1. Mo3P (I-42m): DFT (PBEsol) lattice constant a 9.737 Å, lattice constant c 4.800 Å, density 9.306 g/cm³, mean distance to the nearest neighbour 2.452 Å, shortest distance from P to its first shell of neighbours 2.422 Å, longest distance from P to its first shell of neighbours 2.494 Å; vs lab value: a = 9.791, c = 4.826 Å (tetragonal alpha-V3S type, 300 K, powder XRD), density = 9.14 g/cm³ (tetragonal)
2. Pt$_3$Zn$_5$ (Pmm2, no. 25), biaxially strained by -0.75% in the (001) plane: DFT (PBE) lattice constant a 4.507 Å, lattice constant b 5.593 Å, lattice constant c 4.671 Å, density 12.86 g/cm³, mean distance to the nearest neighbour 2.640 Å, shortest distance from Zn to its first shell of neighbours 2.616 Å